SOGGA predicts that Sr2AuP (space group Fm-3m) has a computed band gap of 0.4 eV. DD-RSH-CAM predicts that GeSi7C8 (space group P-4m2) has a computed band gap of 2.5 eV. GW (G0W0 from PBE) predicts that Li2TlAsI6 (space group R-3) has a computed band gap of 2.9 eV. SCAN0 predicts that ZnCdSe2 (space group P-4m2) has a computed band gap of 2.7 eV. Experimentally, ZnCdSe2 (alloy, F-43m) has a band gap of 2.1 eV (experimental value quoted from Adachi's 2009 compilation).